Calculated properties

When tetragonal AgInSe₂ (-1.5% [110] uniaxial strain) is calculated with HSE06 hybrid DFT (remark: without LO-TO splitting), the maximum zone-center phonon frequency (no LO-TO splitting) is 210 cm^-1. As measured, unstrained AgInSe2 (I-42d) has a highest zone-centre phonon of 219 cm⁻¹ (single crystal, polarised far-infrared reflectivity at room temperature). When monoclinic ordered InAs₀.₇₅P₀.₂₅ (Cm, #8) is calculated with DFT (PBEsol), the lowest optical phonon frequency at Γ (imaginary shown as negative) is 39.47 cm^-1. We ran HSE06 hybrid DFT on tetragonal TaNi₅Al₄ (P4/mmm, #123) and found that its near-Fermi-level density of states (DOS, window half-width ≈ 0.2 eV) is 0.388 states/eV per atom. We ran DFT (PBEsol) on hexagonal MoReSi (P6̄2m, #189) and found that its elastic constant C33 is 467.7 GPa, its elastic constant C44 is 130.2 GPa, its isotropic Poisson ratio (VRH) is 0.380, its isotropic aggregate VP is 5.630 km s⁻¹, its polycrystalline transverse sound velocity is 2.478 km s⁻¹ and its Debye temperature derived from elastic moduli is 345.9 K. We ran r2SCAN meta-GGA on monoclinic SrAsH (P2₁/m, #11) and found that its computed bandgap is 0.91 eV. We ran r2SCAN meta-GGA on tetragonal MgZr₂Rh (P4mm, #99) and found that its room-temperature resistivity is 19.2 μΩ·cm. We ran DFT (PBEsol) on trigonal CsKZrF₆ (P312, #149) and found that its average electron effective mass is 0.63 m_0. When delta-TiN ((111)-plane biaxial strain: +2%, cell clamped out of plane) is calculated with PET-MAD-S 1.6 (machine-learned potential), the elastic strain energy is 13.10 meV atom⁻¹ and the direction-averaged in-plane stress σip (positive for tension) is 10.65 GPa. We ran HSE06 hybrid DFT on monoclinic ordered Zn₀.₅Cd₀.₅Ga₂O₄ (C2/m, #12) and found that its computed bandgap is 2.73 eV. We ran DFT (PBEsol) on Ga3AlPSb3 (Cm) and found that its E_form is -0.16 eV/atom. We ran r2SCAN meta-GGA on tetragonal Zn₂GeTe₄ (I4̄2m, #121) (-0.75% [100] uniaxial strain) (remark: without LO-TO splitting) and found that its maximum zone-center phonon frequency (no LO-TO splitting) is 224 cm^-1. We ran r2SCAN meta-GGA on trigonal Au₉InSb₂ (P3̄m1, #164) and found that its volume per atom is 19.2 Å³ per atom. We ran r2SCAN meta-GGA on monoclinic K₂SiF₂Cl₄ (C2/m, #12) (remark: doubtful: two programs disagree under PBEsol) and found that its lattice parameter c is 6.811 angstrom. When trigonal TaWSe₃Te (P3m1, #156) ([0001]–[11̄00] shear strain: +1.5%) is calculated with r2SCAN+D3(BJ), the average nearest-neighbor distance ⟨dNN⟩ is 2.593 angstrom, the shortest Ta–X distance (X in the first shell) is 2.561 angstrom and the d_max from Ta to its first coordination shell is 2.768 angstrom. When orthorhombic CuAlSTe (I2₁2₁2₁, #24) is calculated with DFT-LDA, the volume per atom is 21.5 Å³ per atom. When Zr2CO (R3m) is calculated with DFT (PBEsol), the elastic constant C13 is 113.5 GPa, the elastic constant C33 is 433.9 GPa, the elastic constant C44 is 84.94 GPa, the isotropically averaged Drude plasma energy is 2.617 eV, the intraband plasma frequency ωp (E ∥ ab) is 2.857 eV and the free-carrier plasma energy in the c direction is 2.052 eV. When tetragonal Zn₅GaSn (P4/mmm, #123) is calculated with PET-OMAD-S (machine-learned potential), the elastic constant C11 is 99.81 GPa, the elastic constant C12 is 47.02 GPa, the elastic constant C13 is 55.75 GPa, the elastic constant C33 is 84.04 GPa and the elastic constant C44 is -14.68 GPa. We ran r2SCAN+D3(BJ) on GaAl4N5 (I-4) (remark: doubtful: it includes the strain energy of another functional's geometry) and found that its E_form is -1.43 eV/atom. When monoclinic Na₃GaP₂O₈ (C2/m, #12) (keeping the Na₃InP₂O₈ lattice) is calculated with r2SCAN meta-GGA (remark: without LO-TO splitting), the maximum zone-center phonon frequency (no LO-TO splitting) is 1158 cm^-1. We ran PET-OMat-S (machine-learned potential) on tetragonal CuNi₄Al₅ (P4/mmm, #123) and found that its bulk modulus B0 is 148 GPa. We ran vdW-DF-cx on Zr3V2Zn (P4/mmm) (on the lattice of Zr3Ti2Zn) and found that its computed bandgap is 0.00 eV. When MgAg2SiS4 (I-42m) is calculated with r2SCAN meta-GGA, the elastic constant C13 is 54.93 GPa, the elastic constant C33 is 83.00 GPa, the elastic constant C44 is 21.59 GPa, the isotropic Poisson ratio (VRH) is 0.371, the isotropic aggregate VP is 4.819 km s⁻¹ and the polycrystalline transverse sound velocity is 2.179 km s⁻¹. We ran DFT (PBEsol) on trigonal YGa₄AlP₆ (P3m1, #156) (remark: without LO-TO splitting) and found that its maximum zone-center phonon frequency (no LO-TO splitting) is 432 cm^-1. We ran r2SCAN meta-GGA on hexagonal NaH (P6₃/mmc, #194) and found that its average ε∞ is 2.885, its mean long-wavelength refractive index is 1.698 and its optical anisotropy Δn (ne − no) is -0.020. In experiments on NaH (B1, Fm-3m), the refractive index is 1.47 (at 589 nm). We ran TPSS on CrNiP (P-62m) and found that its magnetic moment is 0.92 μB per atom. In the lab, CrNiP (Pnma) shows a net moment of 0.272 μB/atom (with 9.7% by weight of a second CrNiP phase, at 4.2 K, from an Arrott plot of magnetisation, on a polycrystal). We ran HISS on hexagonal YTi₃ (P6₃/mmc, #194) and found that its volume per atom is 20.6 Å³ per atom. When tetragonal Mg₂YIn₅O₂ (I4/mmm, #139) is calculated with r2SCAN meta-GGA, the density is 5.432 g cm⁻³, the average nearest-neighbor distance ⟨dNN⟩ is 2.560 angstrom, the length of lattice vector a is 7.064 angstrom, the lattice parameter c is 9.111 angstrom, the Y–neighbour distance averaged over the 2 closest atoms is 2.140 angstrom and the In–neighbour distance averaged over the 2 closest atoms is 2.484 angstrom. When trigonal PtSnTe₃S (P3m1, #156) (+1% [112̄0] uniaxial strain) is calculated with r2SCAN+D3(BJ), the volume per atom is 26.2 Å³ per atom. When Nb3Ir (Pm-3n) (-0.5% biaxial strain in the (001) plane) is calculated with r2SCAN meta-GGA, the density is 11.53 g cm⁻³, the average nearest-neighbor distance ⟨dNN⟩ is 2.642 angstrom, the shortest Nb–X distance (X in the first shell) is 2.562 angstrom, the d_max from Nb to its first coordination shell is 3.154 angstrom and the (001) out-of-plane strain is 0.277 %. Measurements on unstrained Nb3Ir (Pm-3n) find a density of 11.52 g/cm³. We ran DFT (PBEsol) on monoclinic CaCdH₂O₂F₂ (Pm, #6) and found that its bulk modulus B0 is 76 GPa. When tetragonal InSbO₄ (I4̄, #82) is calculated with HSE06 hybrid DFT, the volume per atom is 23.6 Å³ per atom. We ran mBEEF on MoVSe4 (P-6m2) (remark: doubtful: it includes the strain energy of another functional's geometry) and found that its E_form is -0.66 eV/atom.